compound & space group & case & functional & result & expt. \\
\hline
LiTaRuSi & F$\bar{4}$3m & - & GW (G0W0@r²SCAN) & theoretical min. direct gap 2.084 eV & - \\
BiOF & R$\bar{3}$m & under 3 GPa & HSE06 hybrid DFT & theoretical min. direct gap 4.485 eV & BiOF (P4/nmm) at ambient pressure: band gap = 3.64 eV (optical gap) \\
C4H9NO4Se & Pc & +1.6% biaxial strain in the (001) plane, other dimensions held & r²SCAN+D3(BJ) & theoretical min. direct gap 4.373 eV & - \\
C$_5$H$_{10}$N$_2$Te$_2$ & C2/c & under 6 GPa & GLLB-SC & theoretical min. direct gap 1.935 eV & - \\
AuCl$_3$ & P2$_1$/c & - & B3LYP & theoretical min. direct gap 2.881 eV & - \\
CaMn$_2$O$_5$ & Pmmn & uniaxial strain ∥ [001]: +3% & rMGGAC & theoretical min. direct gap 1.138 eV & - \\
Pb$_2$ZrSnO$_6$ & Pmm2 & - & HSE06 hybrid DFT & theoretical min. direct gap 3.923 eV; orientationally averaged effective hole mass (harmonic average) 0.880 m_0 & - \\
Sr2GeO4 & Fddd & - & GLLB-SC & theoretical min. direct gap 7.082 eV & - \\